DFT results

Q: What does PBEsol give for LaIrSi3 (space group I4mm, tetragonal)?
A: The volume is 17.8 Å3/atom.
As measured, it has a volume of 18.04 Å³/atom (diffraction).

Q: What does PBEsol give for fluorite-type Al2Cu (space group Fm-3m, cubic)?
A: The elastic tensor component C44 is 65.27 GPa, the Poisson's ratio (Voigt–Reuss–Hill average) is 0.261, the longitudinal sound speed in the polycrystalline material is 6.632 km s⁻¹, the polycrystalline transverse sound velocity is 3.770 km s⁻¹ and the Debye characteristic temperature from elastic data is 497.8 K.
In the lab, Al2Cu (I4/mcm) shows a Poisson's ratio of 0.34 (4.2 K, ultrasonic pulse-echo) and a Debye temperature of 402 K (single crystal, from elastic constants, pulse-echo-overlap elastic constants at 4.2 K).

Task: estimate the PBEsol result for Ge2Bi2Te5 (space group Cm) (+2% biaxial strain in the (010) plane, other dimensions held).
Answer: hole eff. mass (directional harmonic avg.) 0.224 m_e, strain energy 5.380 meV/atom and ⟨σ∥⟩ (tension positive) 1.344 GPa

Q: What does PBEsol give for CdHgSe2 (space group P3m1, trigonal) (lattice parameters set to CdHgS2 values)?
A: The mean distance to the closest neighbouring atom is 2.534 Å and the average nearest-neighbor distance at the 4-coordinate Se site is 2.538 Å.

Q: What does LDA give for AlP2N3 (space group P-6m2, hexagonal)?
A: The calculated band-gap energy is 0.00 eV.

Task: estimate the PBEsol result for La2AlInGeSi (space group Imm2, orthorhombic) (-1.5% axial strain in the [100] direction).
Answer: calculated band-gap energy 0.00 eV

Task: estimate the MACE-MPA-0 (machine-learned potential) result for Pb2AlNbO6 (space group P4/mmm, tetragonal) (under biaxial strain of +1% in the (001) plane).
Answer: volume 12.9 Å3/atom

Task: estimate the LDA result for VReS2Te2 (space group P-6m2, hexagonal) (remark: doubtful: it includes the strain energy of another functional's geometry).
Answer: ΔHf -0.47 eV/atom

Q: What does AM05 give for Y2Ni2SiTe (space group R3m) (-1% biaxial strain in the (0001) plane)?
A: The calculated band-gap energy is 0.39 eV.

Task: estimate the PBEsol result for niobium monophosphide (space group I41md, tetragonal) (+2% axial strain in the [001] direction).
Answer: lattice constant a 3.302 Å, length of lattice vector c 11.51 Å, theoretical density 6.556 g/cm3, mean distance to the closest neighbouring atom 2.525 Å, shortest Nb–neighbor distance in the first coordination shell 2.525 Å and first-shell Nb bond distance (max.) 2.529 Å
When unstrained NbP (non-centrosymmetric tetragonal, I41md) is measured, a = 3.335, c = 11.379 Å (300 K, powder XRD). When unstrained NbP (tetragonal, I41md) is measured, the density is 6.5 g/cm³ (298 K).

Q: What does PBEsol give for CdMg4SSe4 (space group Imm2, orthorhombic)?
A: The CBM effective mass is 0.19 m_e.

Task: estimate the EAM (force field) result for FePdNi6 (space group P4/mmm, tetragonal).
Answer: lowest Γ-point phonon frequency excluding acoustic modes (imaginary reported as negative) 129.2 cm⁻¹

Q: What does r2SCAN give for fcc gold?
A: The near-Fermi-level density of states (DOS, window half-width ≈ 0.2 eV) is 0.270 states/eV per atom, the ⟨vF⟩ is 14.26 10⁵ m/s, the GH is 18.31 GPa, the E_Hill is 52.84 GPa, the elastic tensor component C11 is 168.5 GPa and the elastic tensor component C12 is 146.9 GPa.
As measured, Au (Fm-3m) has a shear modulus of 27 GPa, a Young's modulus of 77 GPa (293 K), a C11 of 191 GPa (cubic, single crystal, 298 K, adiabatic) and a C12 of 157 GPa (fcc).

Task: estimate the PBE result for Na2MnNiO4 (space group I-4m2, tetragonal) (under biaxial strain of -0.8% in the (100) plane).
Answer: magnetic moment 0.40 μ_B/atom

Task: estimate the PET-OMat-S (machine-learned potential) result for NbW2GeSi5 (space group Cm, monoclinic).
Answer: volume 14.3 Å3/atom

Task: estimate the PBE result for LiInC12 (space group P6/mmm, hexagonal) (remark: doubtful: it relaxed to a cell whose proportions differ from the given one's by over 8%).
Answer: ΔHf -0.04 eV/atom

Task: estimate the LDA result for CaCoNiAs2 (space group I-4m2, tetragonal) (under biaxial strain of -2% in the (110) plane).
Answer: magnetic moment 0.08 μ_B/atom

Q: What does PBE give for Cu2GaAlTe4 (space group I-4, tetragonal) (under biaxial strain of -0.5% in the (001) plane)?
A: The volume is 28.8 Å3/atom.

Task: estimate the SevenNet-l3i5 (machine-learned potential) result for InCuS (space group Cmme, orthorhombic) (remark: doubtful: it relaxed to a cell whose proportions differ from the given one's by over 8%; without LO-TO splitting).
Answer: highest-frequency Γ mode without LO–TO splitting 439 cm⁻¹

Task: estimate the PBEsol result for Nb5C2Ge2Sn (space group R3m, rhombohedral).
Answer: near-Fermi-level density of states (DOS, window half-width ≈ 0.2 eV) 0.739 states/eV per atom

Task: estimate the vdW-DF-C09 result for Ge2SbGaTe5 (space group P3m1, trigonal).
Answer: ΔHf -0.14 eV/atom

Task: estimate the PBEsol result for ScYAl2N4 (space group Pm).
Answer: ΔHf -1.44 eV/atom

Q: What does SevenNet-l3i5 (machine-learned potential) give for rock-salt indium monophosphide (space group Fm-3m, cubic)?
A: The volume is 21.3 Å3/atom.
In experiments on InP (F-43m), the volume is 25.27 Å³/atom (diffraction).

Q: What does PBE give for CsCu3S2 (space group P-3m1) (-1.5% uniaxial strain along [1-100])?
A: The lattice constant a is 5.362 Å, the length of lattice vector c is 6.789 Å, the theoretical density is 3.770 g/cm3, the mean distance to the closest neighbouring atom is 2.419 Å, the shortest Cs–neighbor distance in the first coordination shell is 3.622 Å and the first-shell Cs bond distance (max.) is 3.635 Å.